Q: What does PET-OMAD-S (machine-learned potential) give for Ta3Ir2 [P4/mmm]?
A: The mean atomic volume is 16 Å3/atom.

Task: estimate the r2SCAN result for Y2Al3Si2 [C2/m] (-3.6% biaxial strain in the (100) plane).
Answer: lattice parameter a 10.33 Å, lattice constant b 3.895 Å, c-axis lattice parameter 6.375 Å, calculated density 4.144 g cm⁻³, mean nearest-neighbour distance 2.591 Å and shortest center-to-vertex distance in the Si coordination polyhedron 2.363 Å
Experimentally, Y2Al3Si2 (C2/m) has a = 10.22, b = 4.035, c = 6.617 Å (X-ray diffraction, on the paper's own axes).

Task: estimate the PBEsol result for N-niobia [C2/m] (-2.4% biaxial strain parallel to (001)) (remark: doubtful: the cell isn't fully relaxed).
Answer: total energy per atom referenced to zero strain 19.91 meV per atom and average in-plane stress (tensile positive) -9.394 GPa

Q: What does r2SCAN give for orthorhombic Ag2CdSiTe4 [Ama2]?
A: The calculated density is 5.657 g cm⁻³, the mean nearest-neighbour distance is 2.650 Å, the lattice parameter a is 9.411 Å, the lattice constant b is 8.916 Å and the c-axis lattice parameter is 12.13 Å.

Task: estimate the HSE06+BSE result for CSe2 [P42/mnm].
Answer: electron–hole binding energy of the lowest direct excitonic state 2.216 eV and optical gap (lowest bright exciton) 2.609 eV

Q: What does r2SCAN give for monoclinic Sn3Si2GeN8 [Cm]?
A: The mean atomic volume is 11 Å3/atom.

Task: estimate the HSE06 result for monoclinic SrPb5Se6 [C2/m] (in the SrCa5Se6 lattice).
Answer: computed E_gap 1.1 eV

Q: What does r²SCAN+D3(BJ) give for monoclinic NbSn2Se6 [C2/m] (1 GPa)?
A: The computed E_gap is 0.0 eV.